Calculated properties

Calculations on BaCu2GaGe (space group I-4m2) with r2SCAN meta-GGA yield a volume of 20.8 Å³/atom. With GFN1-xTB (tight binding), we obtain for InAl2P3 (space group I-4m2) (+1% uniaxial strain along [001]) a volume of 23.1 Å³/atom. Calculations on Nb4Pt (space group Fmmm) with r2SCAN meta-GGA yield a volume of 17.4 Å³/atom. Experimentally, unstrained Pt3Ag (Pm-3m) has a volume of 14.83 Å³/atom (diffraction). With optB86b-vdW, we obtain for L1₂-ordered Pt3Ag (+1% uniaxial strain parallel to [110]) a volume of 15.7 Å³/atom. Calculations on BaSr2Al4O9 (space group R-3m) with MACE-MPA-0+D3(BJ) (machine-learned potential) yield a volume of 11.3 Å³/atom. Calculations on SrPbCu2Sb2 (space group P-3m1) with HSE06 hybrid DFT yield a volume of 25.6 Å³/atom. When unstrained SiSe2 (Ibam) is measured, the volume is 28.25 Å³/atom (diffraction). Calculations on silicon diselenide (space group I-42d) (+3.6% (001) biaxial strain) with DFT (PBEsol) yield a volume of 26.2 Å³/atom. Calculations on HfNb3Si2C6 (space group P3m1) with SOGGA11 yield a volume of 13.2 Å³/atom. With PET-MAD-S 1.6 (machine-learned potential), we obtain for La3SbBiAs (space group C2/c) (under 0.5 GPa) a volume of 33.3 Å³/atom. With DFT-LDA, we obtain for SrTaIr (space group P4/nmm) a volume of 24.2 Å³/atom. Calculations on RbLi2CuS2 (space group I4/mmm) with HSE06 hybrid DFT yield a volume of 22.0 Å³/atom. With DFT (PBEsol), we obtain for TiMo2Ga9 (space group Fmmm) a volume of 14.8 Å³/atom.